First-principles data

CdNiCl4 (C2/m); r2SCAN+rVV10; hole eff. mass (directional harmonic avg.): 1.377 m_e; largest on-site spin moment: 1.623 μB
NiFe (R-3m); PBE; magnetic moment per atom: 1.63 μB per atom; vs expt.: Fe0.5Ni0.5 (alloy, Fm-3m): saturation moment per atom = 1.56 μB (single crystal, 300 K, disordered, volume magnetization)
GaBN2 (P-6m2); HSE06; calculated bandgap energy: 3.41 eV
β-SiC, under uniaxial strain of +1.2% in the [110] direction; PBEsol+D3(BJ); calculated bandgap energy: 1.13 eV; vs expt.: unstrained SiC (3C, F-43m): band gap = 2.36 eV (298 K)
GaAl2As3 (I-4m2), (110)-plane biaxial strain: +2%; GFN1-xTB (tight binding) (remark: without LO-TO splitting); maximum zone-center phonon frequency (no LO-TO splitting): 347 cm^-1
CdSnS3 (R-3); PET-OMat-S+D3(BJ) (machine-learned potential); atomic volume: 22.1 Å3/atom
WVC2 (Pmm2), (001)-plane biaxial strain: -4.5%, cell clamped out of plane; r²SCAN; density of states within about 0.2 eV of the Fermi energy: 0.594 states/eV per atom; mean magnitude of the group velocity on the Fermi surface: 3.415 10⁵ m/s; strain energy Es: 123.0 meV/atom; mean in-plane stress σ∥ (positive = tensile): -48.97 GPa
Sb4S3Se3 (P2/m); PET-OMAD-S+D3(BJ) (machine-learned potential); bulk modulus K: 45 GPa
Mg2SSe (P-4m2); PBEsol; ρ: 2.730 g/cm3; average nearest-neighbour interatomic distance: 2.486 Å; unit-cell parameter a: 4.098 Å; c-axis lattice parameter: 5.782 Å; ⟨d⟩ from the Mg site to its 4 NNs: 2.508 Å
rock-salt TiC; PBE; atomic volume: 10.2 Å3/atom; vs expt.: volume = 10.13 Å³/atom (diffraction)
TaTiSi2 (R-3m), (0001)-plane biaxial strain: +2%; PBE; perpendicular strain ε⊥ along the (0001) normal: -3.208 %
Co3Ir3MoTa (Pm); PBE; ⟨d⟩ from the Ta site to its 12 NNs: 2.687 Å
Si3Ge5 (P-43m); LDA (remark: without LO-TO splitting); maximum zone-center phonon frequency (no LO-TO splitting): 410 cm^-1
Sn2CuPt (Pnnm); PBE; longest Pt–neighbour distance in the first coordination sphere: 2.768 Å
PtMo2NbS8 (P-6m2); PBE+D3(BJ); ρ: 5.690 g/cm3; average nearest-neighbour interatomic distance: 2.426 Å; unit-cell parameter a: 3.233 Å; c-axis lattice parameter: 23.74 Å; ⟨d⟩ from the Pt site to its 6 NNs: 2.418 Å
Zn4SSe2Te (I-4), +2.25% uniaxial strain along [100], other dimensions held; PBE; average nearest-neighbour interatomic distance: 2.467 Å; shortest bond length from Te to its first coordination sphere: 2.643 Å; longest Te–neighbour distance in the first coordination sphere: 2.644 Å
Al2In3Sb5 (Imm2); r²SCAN; atomic volume: 32.7 Å3/atom
WMgPb2O6 (Fm-3m); HSE06; calculated bandgap energy: 3.57 eV
Al3RhRu2 (P-3m1); SevenNet-l3i5 (machine-learned potential); atomic volume: 13.5 Å3/atom
Ga6P5As (P-4m2); PBEsol; atomic volume: 20.5 Å3/atom
InCdGaO4 (R3m); PBEsol; lowest Γ-point phonon frequency excluding acoustic modes (imaginary reported as negative): 64.56 cm^-1
InGaAs2 (Aem2), -1% uniaxial strain along [001]; r²SCAN; strain energy Es: 0.535 meV/atom; axial stress under uniaxial loading (tensile positive): -0.642 GPa
GaInHgTe4 (I-4), (001)-plane biaxial strain: +2.25%; PBE (remark: without LO-TO splitting); maximum zone-center phonon frequency (no LO-TO splitting): 194 cm^-1
Sb2SeTe2, free-standing 2D crystal, biaxially strained in plane by +1.6%; r²SCAN (remark: doubtful); ionization potential (IP): 5.16 eV
ZnMg3S4 (P4/mmm); LDA; atomic volume: 16.5 Å3/atom
Ga5AlN4P2 (P3m1), -4.5% biaxial strain in the (0001) plane, other dimensions held; PET-MAD-S 1.6 (machine-learned potential); strain energy Es: 58.76 meV/atom; mean in-plane stress σ∥ (positive = tensile): -16.65 GPa
MoCrB8 (C2/m); PET-OMat-S (machine-learned potential); shear modulus (VRH average): 229.4 GPa; Young's modulus E in the Hill approximation: 530.0 GPa; polycrystalline Poisson's ratio ν (Hill average): 0.155; speed of sound (longitudinal, polycrystalline): 10.76 km s⁻¹; transverse elastic wave velocity in the polycrystal: 6.876 km s⁻¹; Debye temperature (elastic): 1124 K
anatase-type ZrO2 (I41/amd), under uniaxial strain of -0.5% in the [001] direction; TASK; calculated bandgap energy: 5.19 eV; vs expt.: unstrained ZrO2 (P21/c): band gap = 5.5 eV
TiSiO4 (P2), under uniaxial strain of -0.8% in the [010] direction; PBEsol; atomic volume: 15.8 Å3/atom
Pd5CdSe (P4/mmm); r2SCAN+rVV10; atomic volume: 16.1 Å3/atom
Al3Co4Si (R3), (0001)-plane biaxial strain: +0.8%; PBEsol; density of states within about 0.2 eV of the Fermi energy: 0.843 states/eV per atom; largest on-site spin moment: 0.001 μB
HfSiO4 (P-6m2), -3% biaxial strain in the (0001) plane; PBEsol; atomic volume: 22.4 Å3/atom; vs expt.: unstrained HfSiO4 (I41/amd): volume = 10.73 Å³/atom (diffraction)